Crystal & Symmetry & System & Functional & Remark & Volume [Å³/atom] & measured \\
\hline
BaCu2O2 & I41/amd & -4.5% biaxial strain in the (100) plane & LDA+U & - & 14.9 & unstrained BaCu2O2 (I41/amd): volume = 16.48 Å³/atom (diffraction) \\
elemental tantalum & Fm$\bar{3}$m, no. 225 & - & DFT (PBEsol) & - & 18.2 & Ta (P-421m): volume = 18.41 Å³/atom (diffraction) \\
B$_{3}$Ru$_{7}$ & P6$_{3}$mc, no. 186 & - & DFT (r2SCAN) & - & 11.4 & volume = 11.37 Å³/atom (diffraction) \\
AgLa3GeS7 & P6_3 & -2% biaxial strain in the (0001) plane & DFT (PBE) & - & 23.0 & - \\
ordered KCaAs$_{0.5}$P$_{0.5}$ & P4mm, no. 99 & - & MACE-MPA-0 (machine-learned potential) & - & 31.9 & - \\
Cl$_{2}$Li$_{5}$PS$_{4}$ & Amm2, no. 38 & uniaxial strain ∥ [010]: -0.75% & PET-MAD-S 1.6+D3(BJ) (machine-learned potential) & - & 17.9 & - \\
HfZrTi2O8 & Cmm2 & -1% uniaxial strain along [100] & DFT (PBEsol) & - & 11.4 & - \\
NiRuSi$_{4}$ & R$\bar{3}$m, no. 166 & at a pressure of 9 GPa & MACE-MPA-0 (machine-learned potential) & - & 13.7 & - \\
zinc blende ZnO & - & - & rigid-ion Morse (force field) & - & 11.7 & ZnO (P63mc): volume = 11.90 Å³/atom (293 K, diffraction) \\
4H-metallic silver & - & initial space group P63/mmc & DFT (PBEsol) & - & 16.6 & volume = 18.04 Å³/atom (diffraction) \\
half-Heusler LuPtBi & F-43m & - & DFT (PBE) & doubtful & 24.7 & - \\
CoMnO$_{6}$Sr$_{2}$ & P4/mmm, no. 123 & uniaxial strain ∥ [110]: -3% & DFT (PBEsol) & - & 10.7 & - \\
indium trifluoride & R$\bar{3}$c, no. 167 & - & DFT (PBEsol) & - & 15.2 & volume = 15.19 Å³/atom (diffraction) \\
ordered Zr$_{0.5}$Ti$_{0.5}$O$_{2}$ & P$\bar{4}$m2, no. 115 & - & MACE-MPA-0 (machine-learned potential) & - & 11.1 & - \\
FeMnNiPt & P4mm, no. 99 & (100)-plane biaxial strain: +3% & MACE-MPA-0 (machine-learned potential) & - & 13.8 & - \\
B$_{8}$CaMg & Pmn2$_{1}$, no. 31 & (001)-plane biaxial strain: -0.5% & DFT (PBE) & - & 9.4 & - \\
CsO$_{2}$Y & P6$_{3}$/mmc, no. 194 & at a pressure of 3 GPa & DFT (PBEsol) & - & 17.3 & - \\
double perovskite caesium silver indium bromide & Fm$\bar{3}$m, no. 225 & - & DFT-LDA & - & 30.8 & - \\
CaNiZn & Imma, no. 74 & at a pressure of 3 GPa & PET-OMat-S (machine-learned potential) & - & 16.9 & - \\
WMoO6 & P4mm & - & PBE+U & - & 14.5 & - \\
Li2TaNbO6 & R3 & - & PET-OMAD-S (machine-learned potential) & - & 10.5 & - \\
Mg2PtO4 & Imma & -0.75% uniaxial strain along [001] & PET-MAD-S 1.6 (machine-learned potential) & - & 11.1 & - \\
Co$_{2}$Fe$_{6}$Ni$_{3}$Pt & Pm, no. 6 & - & EAM (force field) & - & 11.4 & - \\
CrCuHfSe$_{4}$ & P2/m, no. 10 & uniaxial strain ∥ [001]: -2% & PET-OMat-S (machine-learned potential) & - & 20.6 & - \\
Sn2C3 & R3m & - & DFT (PBEsol) & - & 14.0 & - \\
B$_{2}$InP$_{3}$ & R3, no. 146 & - & DFT (PBE) & - & 16.2 & - \\
Ag$_{3}$Cu$_{2}$NiSn$_{2}$ & R3m, no. 160 & - & DFT (PBEsol) & - & 15.9 & - \\
R8 elemental silicon & - & (0001)-plane biaxial strain: -1% & DFT (PBEsol) & - & 17.5 & unstrained Si (Fd-3m): volume = 20.02 Å³/atom (diffraction) \\
SnPbSi & P3m1 & - & PET-MAD-S 1.6 (machine-learned potential) & doubtful: it relaxed to a cell whose proportions differ from the given one's by over 8% & 31.7 & - \\
AgCu$_{2}$Pt & P4/mmm, no. 123 & - & DFT (PBE) & - & 14.3 & - \\
BaNi$_{2}$P$_{2}$ & I4/mmm, no. 139 & - & revPBE & - & 19.0 & - \\
SSeW & P3m1, no. 156 & (0001)-plane biaxial strain: +2.4% & rev-vdW-DF2 & - & 20.2 & - \\